In the lab, PbSe (Fm-3m) shows a volume of 28.71 Å³/atom (diffraction). LDA+SOC predicts that clausthalite (PbSe) has a cell volume per atom of 27.5 A^3/atom.

In experiments on ZrNi3 (P63/mmc), the volume is 13.13 Å³/atom (diffraction). PBEsol gives D019 ZrNi<sub>3</sub> in P6<sub>3</sub>/mmc a cell volume per atom of 12.6 A^3/atom.

PBEsol gives cubic Pb4 Se1 Te3 in Pm-3m a density of 8.344 g/cm3, an avg. NN distance r<sub>NN</sub> of 3.178 Å, a lattice parameter a of 6.357 Å, a mean Se–neighbor distance (6 nearest neighbors) of 3.178 Å and a mean Te–neighbor distance (6 nearest neighbors) of 3.178 Å.

GLLB-SC predicts that rock-salt CaSe in Fm-3m (uniaxially strained by +0.75% along [001]) has a hole effective mass m<sub>h</sub>* harmonically averaged over directions of 0.478 m_e.

r²SCAN+rVV10 predicts that tetragonal As1 B3 N2 in I-4m2 (under uniaxial strain of -3% in the [100] direction, other dimensions fixed) has a computed smallest valence-to-conduction band gap at the same k-point of 0.777 eV.

GFN1-xTB (tight binding) predicts that diamond-cubic Ge in Fd-3m (at 3 GPa) has a N(E) within ~0.2 eV of E<sub>F</sub> of 0.032 states/eV per atom.

SevenNet-0 (machine-learned potential) predicts that trigonal C1 N1 Nb1 V1 in P3m1 has a lowest optical phonon frequency at Γ (imaginary shown as negative) of 74.75 1/cm.

PBEsol gives LaSn2Pb in P4/mmm a formation enthalpy of -0.60 eV/atom.

PBEsol gives MgHgSe2 in P-4m2 (on the lattice of MgCdSe2) a bulk modulus of 52 GPa.

PET-OMat-S (machine-learned potential) gives HfTiN2 in R3m an elastic constant C<sub>44</sub> of 71.60 GPa, a Poisson's ratio (Voigt–Reuss–Hill average) of 0.315, a polycrystalline longitudinal sound velocity of 6.148 km s⁻¹, a shear sound speed (polycrystalline) of 3.197 km s⁻¹ and a Debye characteristic temperature from elastic data of 447.6 K.

PBEsol gives hexagonal Ge2 W1 Zr1 in P-6m2 a formation enthalpy of -0.02 eV/atom.

GW (G0W0 from PBE) gives InB3N4 in P-43m (+1.5% biaxial strain in the (001) plane) a computed smallest valence-to-conduction band gap at the same k-point of 4.273 eV.

PBE gives L10 TiAl (pressurized to 4 GPa) a N(E) within ~0.2 eV of E<sub>F</sub> of 0.890 states/eV per atom and a mean magnitude of the group velocity on the Fermi surface of 3.746 10⁵ m/s.

PBEsol predicts that tetragonal C1 N2 Nb2 V1 in I4/mmm has an elastic constant C<sub>33</sub> of 389.7 GPa, an elastic constant C<sub>44</sub> of 115.1 GPa, a direction-averaged Drude plasma frequency of 7.454 eV, a basal-plane Drude plasma energy ħω_p of 8.393 eV, a Drude plasma energy ħω_p along the c axis of 5.078 eV and an orientation-averaged ρλ product of 5.618 10⁻¹⁶ Ω m².

Measurements on SiC (cubic, F-43m) find a smallest direct gap of 6.0 eV (300 K). PBE0 predicts that 2H-SiC has a computed smallest valence-to-conduction band gap at the same k-point of 5.810 eV.

PET-OMAD-S (machine-learned potential) gives CdZnTe2 in R3m (remark: without LO-TO splitting) a highest optical phonon frequency at Γ of 178 1/cm.

r²SCAN+D4 gives antifluorite Li<sub>2</sub>Se (pressurized to 3 GPa) a computed smallest valence-to-conduction band gap at the same k-point of 4.598 eV.

PBEsol predicts that trigonal Pt1 Ru2 in P-3m1 has a bulk modulus of 315 GPa.

PBEsol predicts that tetragonal C3 Hf1 Ta2 in I4/mmm (constrained to the Ta<sub>2</sub>NbC<sub>3</sub> lattice) has a ρ(300 K) of 15.1 μΩ-cm.

PBEsol gives C15 SrIr<sub>2</sub> (remark: without LO-TO splitting) a highest optical phonon frequency at Γ of 197 1/cm.

r2SCAN gives alpha-Zr a N(E) within ~0.2 eV of E<sub>F</sub> of 0.839 states/eV per atom and a mean magnitude of the group velocity on the Fermi surface of 3.437 10⁵ m/s.

r2SCAN gives D022 HfAl<sub>3</sub> a cell volume per atom of 17.0 A^3/atom.

PBEsol predicts that ZrHfC2 in P-6m2 has a lowest optical phonon frequency at Γ (imaginary shown as negative) of 189.8 1/cm.

PBE+SOC gives W2Ta in I4/mmm a N(E) within ~0.2 eV of E<sub>F</sub> of 0.435 states/eV per atom and a mean magnitude of the group velocity on the Fermi surface of 7.185 10⁵ m/s.

PBE predicts that trigonal Mo2 Ti1 in P-3m1 has a N(E) within ~0.2 eV of E<sub>F</sub> of 1.065 states/eV per atom and a mean magnitude of the group velocity on the Fermi surface of 3.880 10⁵ m/s.

HSE06@PBE gives rhombohedral Rb1 S2 Y1 in R-3m (biaxial ε<sub>∥</sub> = -0.8%, (0001) plane) a computed smallest valence-to-conduction band gap at the same k-point of 3.999 eV.

PBEsol predicts that RbO3I in R3m (remark: without LO-TO splitting) has a highest optical phonon frequency at Γ of 703 1/cm.

When MgCO3 (R-3c) is measured, the shear modulus is 68 GPa (Voigt-Reuss-Hill average of ultrasonic constants), the Young's modulus is 169.7 GPa (magnesite), the C11 is 259 GPa (ultrasonic), the C12 is 82.9 GPa (Brillouin spectroscopy), the C13 is 58.8 GPa (ultrasonic) and the C33 is 156 GPa (ultrasonic). PBEsol gives calcite-type MgCO<sub>3</sub> a shear modulus (VRH average) of 67.32 GPa, a Young's modulus E in the Hill approximation of 168.7 GPa, an elastic constant C<sub>11</sub> of 257.6 GPa, an elastic constant C<sub>12</sub> of 76.60 GPa, an elastic constant C<sub>13</sub> of 60.97 GPa and an elastic constant C<sub>33</sub> of 150.3 GPa.

EAM (force field) predicts that tetragonal Al4 Cu1 Ti1 in I4/mmm (remark: without LO-TO splitting) has a highest optical phonon frequency at Γ of 331 1/cm.

Experimentally, unstrained Ti (hexagonal) has a resistivity of 42 μΩ cm (ideal (bulk) value). PBEsol predicts that ω-Ti (sheared by +0.75% between the [11-20] and [0001] axes) has a ρ(300 K) of 51.1 μΩ-cm.

Measurements on Au (Fm-3m) find a volume of 16.96 Å³/atom (diffraction). PBEsol gives dhcp Au a cell volume per atom of 17.0 A^3/atom.

Experiment gives RbCl (Fm-3m) a shear modulus of 7.64 GPa (rock salt, 300 K, Hill average of single-crystal elastic constants, ultrasonic pulse), a Young's modulus of 19 GPa (polycrystal, 298 K), a C11 of 36.24 GPa (cubic, single crystal, 300 K), a C12 of 6.49 GPa (NaCl structure, single crystal, 4.2 K, adiabatic) and a C44 of 4.7 GPa (single crystal, 300 K). PBE predicts that rock-salt RbCl in Fm-3m has a shear modulus (VRH average) of 7.68 GPa, a Young's modulus E in the Hill approximation of 19.53 GPa, an elastic constant C<sub>11</sub> of 31.86 GPa, an elastic constant C<sub>12</sub> of 5.43 GPa and an elastic constant C<sub>44</sub> of 5.25 GPa.